When Sr2Fe2OSe2F2 (space group I4/mmm) is calculated with OFR2, the net moment is 0.9 μB/atom. We ran v2-sregTM on Ba2RuZnO6 (space group Fm-3m) (remark: not the ground state) and found that its net moment is 0.2 μB/atom. We ran r2SCAN+rVV10 on VFeRhPt (space group Pmmm) (-0.5% uniaxial strain along [001]) (remark: doubtful) and found that its net moment is 0.4 μB/atom. When MnFeAgAl3 (space group I4/mmm) is calculated with PBEsol, the net moment is 0.4 μB/atom. We ran LDA on NbMn4Pb (space group F-43m) and found that its net moment is 0.4 μB/atom. We ran HSE06 on Cr2InGaO6 (space group Pm) and found that its net moment is 0.6 μB/atom. We ran PBEsol on Hf2ZrVN4 (space group P4mm) (remark: not the ground state) and found that its net moment is 0.1 μB/atom. We ran HSE06 on L12 PtNi3 (space group Pm-3m) and found that its net moment is 0.7 μB/atom. When PtNi3 (Pm-3m) is measured, the saturation moment per atom is 0.38 μB (Cu3Au type (L1_2), ordered, annealed, ordered; extrapolated to 0 K). When Sr3FeCu2O6 (space group C2/m) (on the lattice of Ca3FeCu2O6) is calculated with HSE12s, the net moment is 0.5 μB/atom. When FeIr2Cd3 (space group P4/mmm) (on the lattice of FeIr2Al3) is calculated with r2SCAN+SOC, the net moment is 0.5 μB/atom. We ran PBEsol on TiAu2 (space group I4/mmm) (+0.8% uniaxial strain along [100]) and found that its net moment is 0.1 μB/atom. When TiWS2Te2 (space group P-6m2) (-1% uniaxial strain along [11-20]) is calculated with r2SCAN+rVV10, the net moment is 0.0 μB/atom. We ran AM05 on α-Co (space group P63/mmc) (+1.5% shear strain between [1-100] and [0001]) and found that its net moment is 1.6 μB/atom. In experiments on unstrained Co (P63/mmc), the saturation moment per atom is 1.71 μB. When PdFeOTe (space group P4/nmm) is calculated with LDA+U, the net moment is 1.0 μB/atom. When Pt6AuMn (space group Fm-3m) is calculated with AM05+SOC (remark: not the ground state), the net moment is 0.6 μB/atom. We ran HSE06 on Cu3As2O8 (space group P-1) (remark: not the ground state) and found that its net moment is 0.2 μB/atom. We ran HISS on FeAu3 (space group I4/mmm) and found that its net moment is 0.9 μB/atom. Measurements on FeAu3 (alloy, Fm-3m) find a saturation moment per atom of 0.725 μB. When CoMn (space group Pm-3m) is calculated with HSE06, the net moment is 2.9 μB/atom. We ran BEEF-vdW on BaCu3O4 (space group Cmmm) (+3% uniaxial strain along [001]) and found that its net moment is 0.1 μB/atom. We ran mBEEF on FeCo2Ga (space group Fm-3m) (+0.8% biaxial strain in the (001) plane) and found that its net moment is 1.3 μB/atom. In experiments on unstrained FeCo2Ga (Fm-3m), the saturation moment per atom is 1.292 μB. When Ag2FeBr4 (space group Cmmm) is calculated with PBEsol+SOC, the net moment is 0.6 μB/atom. When Pd4CuIn (space group P3m1) is calculated with MS1 (remark: doubtful: a missing or small moment may come from starting with too little spin, or none), the net moment is 0.0 μB/atom. When Sr2YFeO6 (space group Fm-3m) is calculated with vdW-DF2 (remark: not the ground state), the net moment is 0.3 μB/atom. When Ca2ZnNiRu (space group Cm) is calculated with r2SCAN, the net moment is 0.2 μB/atom. We ran HSE06 on Ru3Cu2Ag (space group P3m1) (on the lattice of Ru3Ir2Ag) and found that its net moment is 0.4 μB/atom. We ran PBEsol on MnPd (space group Cmmm) (remark: not the ground state) and found that its net moment is 2.1 μB/atom. We ran PBEsol on wolframite-type NiMoO4 (space group P2/c) (-1% biaxial strain in the (001) plane) (remark: not the ground state) and found that its net moment is 0.3 μB/atom. We ran PBEsol+SOC on Gd3ScO (space group Pm-3m) (-2.4% biaxial strain in the (001) plane) (remark: not the ground state) and found that its net moment is 4.3 μB/atom. We ran HSE06 on Ca2VO4 (space group Fd-3m) and found that its net moment is 0.1 μB/atom. When In2Ga2TiN5 (space group R3m) is calculated with TASK, the net moment is 0.1 μB/atom. When Hf2CrN3 (space group Immm) is calculated with r2SCAN-L, the net moment is 0.4 μB/atom. When Pb2FeO2F2 (space group I4/mmm) is calculated with r2SCAN, the net moment is 0.6 μB/atom.